Compound & Space group & System & experiment & Functional & Remark & Result \\
\hline
Sr4AlVO8 & C2/m & - & - & vdW-DF-cx & doubtful: it includes the strain energy of another functional's geometry & formation energy -3.19 eV per atom \\
BaCaTi2O6 & P4mm & - & - & SevenNet-l3i5 (machine-learned potential) & without LO-TO splitting & top zone-centre optical mode 823 cm-1 \\
monoclinic W$_{3}$MoGeSi$_{7}$ & Cm & +3.6% biaxial strain in the (001) plane, other dimensions held & - & PBEsol & - & average DOS within approximately ±0.4 eV of the Fermi level 0.171 states/eV per atom; E(ε) − E(0) 55.49 meV/atom; average in-plane stress (σ$_{xx}$ + σ$_{yy}$)/2 (tensile > 0) 16.74 GPa \\
cubic ZrNb$_{2}$ & Fd-3m & - & - & PBEsol & - & lowest q = 0 optical phonon frequency ν$_{opt}$ (minus sign if imaginary) 106.8 cm-1 \\
MgHgS2 & P-4m2 & -2.4% biaxial strain in the (001) plane & - & PBEsol & - & strain along the (001) plane normal 3.720 % \\
Ni4GeSi3 & Pm & - & - & SevenNet-0 (machine-learned potential) & - & bulk modulus B$_{0}$ 157 GPa \\
SnS & P4/nmm & - & SnS (Pnma): volume 24.31 Å³/atom (diffraction) & r2SCAN+rVV10 & - & cell volume per atom 25.3 Å³/atom \\
monoclinic Ga$_{2}$Al$_{2}$P$_{3}$As & Cm & +1.5% uniaxial strain along [001] & - & PET-OMAD-S (machine-learned potential) & - & E(ε) − E(0) 1.573 meV/atom; uniaxial stress (+ tensile, − compressive) 1.638 GPa \\
Fe2CoMn & P4/mmm & - & - & PBEsol & - & crystal density 8.650 g/cm³; average nearest-neighbour interatomic distance 2.412 angstrom; lattice constant a 2.770 angstrom; c-axis lattice parameter 5.642 angstrom; mean Mn-site bond distance (CN = 14) 2.571 angstrom \\
B2Al2Sb3As & R3m & - & - & PET-OMAD-S (machine-learned potential) & - & lowest q = 0 optical phonon frequency ν$_{opt}$ (minus sign if imaginary) 34.33 cm-1 \\
hexagonal CuIn$_{2}$GeO$_{6}$ & P-6m2 & -1.2% biaxial strain in the (0001) plane & - & PBEsol & - & magnetization M 0.11 Bohr magnetons per atom \\
Ta2W & Fmmm & - & - & PBEsol+SOC & - & average DOS within approximately ±0.2 eV of the Fermi level 0.928 states/eV per atom; ⟨v$_{F}$⟩ 5.490 10⁵ m/s \\
cubic K$_{2}$AgLuCl$_{6}$ & Fm-3m & at 1 GPa & - & PBE+D3 & - & cell volume per atom 28.0 Å³/atom \\
trigonal NaBiSeTe & P3m1 & - & - & PET-OMat-S (machine-learned potential) & - & bulk modulus B$_{0}$ 17 GPa \\
orthorhombic Au$_{4}$Ga$_{4}$Se$_{6}$TeS & Amm2 & - & - & PET-MAD-S 1.6 (machine-learned potential) & - & cell volume per atom 36.2 Å³/atom \\
CrSi2 & P6422 & - & electron mass 20.2 m_e (C40, density-of-states) & optB88-vdW & - & CBM effective mass 0.86 m_0 \\
hexagonal WAsI & P-6m2 & - & - & LDA & - & density of states at the Fermi level 0.789 states/eV per atom \\
ZrHf2SSe5 & P3m1 & +1% uniaxial strain along [0001], other dimensions held & - & optB86b-vdW & - & calculated smallest valence-to-conduction band gap at the same k-point 1.084 eV \\
CrPS4 & - & sheet, +0.5% biaxial strain in its plane & - & PBE & - & magnetization M 0.50 Bohr magnetons per atom \\
trigonal CdZnTe$_{2}$ & P3m1 & - & - & PBEsol & - & lowest q = 0 optical phonon frequency ν$_{opt}$ (minus sign if imaginary) 30.79 cm-1 \\
hexagonal WMoS$_{4}$ & P-6m2 & +1.5% uniaxial strain along [0001] & - & LDA & without LO-TO splitting & top zone-centre optical mode 473 cm-1 \\
Zn3HgSe4 & Pm & - & - & PBEsol & - & cell volume per atom 23.9 Å³/atom \\
chalcopyrite CuBS$_{2}$ & - & +1.2% biaxial strain in the (001) plane & CuBS2 (I-42d): optical gap 3.61 eV (at an unstated temperature, by diffuse reflectance, on a powder) & LDA & - & calculated band-gap energy 1.52 eV \\
tetragonal ZrTa$_{2}$N$_{3}$ & I4/mmm & - & - & MACE-MPA-0 (machine-learned potential) & - & G$_{VRH}$ 109.0 GPa; VRH-averaged elastic modulus E 295.7 GPa; elastic stiffness c11 508.2 GPa; elastic stiffness c12 346.9 GPa; elastic stiffness c13 233.3 GPa; elastic stiffness c33 461.9 GPa \\
tetragonal hafnium germanate & P-4m2 & on the lattice of HfZrO4 & - & rev-vdW-DF2 & - & calculated smallest valence-to-conduction band gap at the same k-point 0.222 eV \\
tetragonal ReMoO$_{6}$ & P4/mmm & - & - & PBE & doubtful & formation energy -1.78 eV per atom \\
trigonal SrNbPS$_{6}$ & P312 & - & - & LDA & - & crystal density 3.373 g/cm³; average nearest-neighbour interatomic distance 2.331 angstrom; lattice constant a 6.136 angstrom; c-axis lattice parameter 6.098 angstrom; mean P-site bond distance (CN = 6) 2.234 angstrom \\
orthorhombic PdNiSn$_{2}$ & Pmn2$_{1}$ & - & - & PET-OMat-S (machine-learned potential) & without LO-TO splitting & top zone-centre optical mode 199 cm-1 \\
monoclinic LiPSe$_{2}$ & Cc & - & - & PBE & doubtful: it includes the strain energy of another functional's geometry & formation energy -0.51 eV per atom \\
cubic lutetium monosulfide & F-43m & - & LuS (Fm-3m): volume 19.12 Å³/atom (diffraction) & PBE & - & cell volume per atom 26.4 Å³/atom \\
orthorhombic MgCrFe$_{4}$O$_{8}$ & Imm2 & - & - & PBE+U & - & magnetization M 0.29 Bohr magnetons per atom \\
B2PN & P-4m2 & -2.4% biaxial strain in the (001) plane & - & PBEsol & - & E(ε) − E(0) 16.54 meV/atom; average in-plane stress (σ$_{xx}$ + σ$_{yy}$)/2 (tensile > 0) -13.10 GPa \\